formula  symmetry  case  theory  remark  result  experiment
gamma-Li3O4P  -  -  r2SCAN  -  cell length a 10.44 Å; length of lattice vector b 6.092 Å; cell parameter along the c axis 4.906 Å; ρ 2.464 g/cm^3; mean distance to the closest neighbouring atom 1.684 Å; shortest O–neighbor distance in the first coordination shell 1.541 Å  a = 10.483, b = 6.129, c = 4.926 Å (diffraction, on the paper's own axes), density 2.45 g/cm³ (orthorhombic (S1_2))
triclinic Ag2AlGaTe6Zn2  P1  -  PET-OMAD-S+D3(BJ) (machine-learned potential)  -  lowest ω_opt(Γ) (< 0 if imaginary) 25.10 cm^-1  -
trigonal C2NbZr  P-3m1  -  PBEsol  -  calculated energy gap 0.00 eV  -
triclinic Li7Sn  P-1  -  r2SCAN  -  ρ 1.831 g/cm^3; mean distance to the closest neighbouring atom 2.824 Å; cell length a 5.030 Å; length of lattice vector b 5.121 Å; cell parameter along the c axis 6.129 Å; average Sn-site bond length (12 nearest neighbors) 2.943 Å  -
orthorhombic AgMoPt  Cmmm  -  PBEsol  -  density of states within about 0.2 eV of the Fermi energy 0.752 states/eV per atom; arithmetic mean of the Voigt and Reuss shear moduli 83.34 GPa; E_VRH 221.4 GPa; isotropic Poisson ratio (VRH) 0.328; polycrystalline longitudinal elastic wave velocity vl 4.776 km s⁻¹; polycrystalline shear wave velocity 2.416 km s⁻¹  -
tetragonal GaInSb2  P4/mmm  +2% uniaxial strain along [110]  r2SCAN  -  cell length a 4.219 Å; ρ 6.725 g/cm^3; first-shell Sb bond distance (max.) 3.020 Å  -
trigonal C5MoSi2Ti2  P3m1  P3m1 order with 25% unlike pairs  HSE12  -  density of states within about 0.4 eV of the Fermi energy 0.202 states/eV per atom  -
NiAs-type BiPt  -  -  PBEsol  -  density of states within about 0.2 eV of the Fermi energy 0.468 states/eV per atom; mean Fermi velocity ⟨vF⟩ 8.936 10⁵ m/s; arithmetic mean of the Voigt and Reuss shear moduli 34.19 GPa; E_VRH 93.86 GPa; stiffness matrix element C11 157.2 GPa; stiffness matrix element C12 108.4 GPa  -
tetragonal Ag2Ta3  I4/mmm  -  TM  -  E_form 0.14 eV atom⁻¹  -
cubic RuY  Pm-3m  -1.5% uniaxial strain along [111]  r2SCAN  -  cell length a 3.388 Å; ρ 8.111 g/cm^3; mean distance to the closest neighbouring atom 2.894 Å; shortest Y–neighbor distance in the first coordination shell 2.894 Å; first-shell Y bond distance (max.) 2.948 Å; average Poisson strain 0.566 %  -
cubic Br3HgTl  Pm-3m  -  optB86b-vdW  -  density of states within about 0.2 eV of the Fermi energy 0.168 states/eV per atom  -
tetragonal Cd4MnS4Se  I-4  spins alternating (001) planes  N12  -  magnetic moment 0.00 Bohr magnetons per atom  -
monoclinic Br5Lu2  P21/m  +3% uniaxial strain along [010], other dimensions held  r²SCAN+D3(BJ)  -  mean distance to the closest neighbouring atom 2.824 Å; shortest Lu–neighbor distance in the first coordination shell 2.773 Å; first-shell Lu bond distance (max.) 3.075 Å  -
tetragonal CdH6Sr2  I4/mmm  -  LDA  doubtful: the gap is so narrow that the bands may be inverted  hole effective mass mh* harmonically averaged over directions 0.225 m₀  -
HfMoW2Si4  Pmmm  -  PBEsol  -  density of states within about 0.2 eV of the Fermi energy 0.556 states/eV per atom  -
rhombohedral Br6PtSr  R-3  on the lattice of SrNiBr6  PBE0-1/3  -  calculated lowest direct bandgap 3.849 eV  -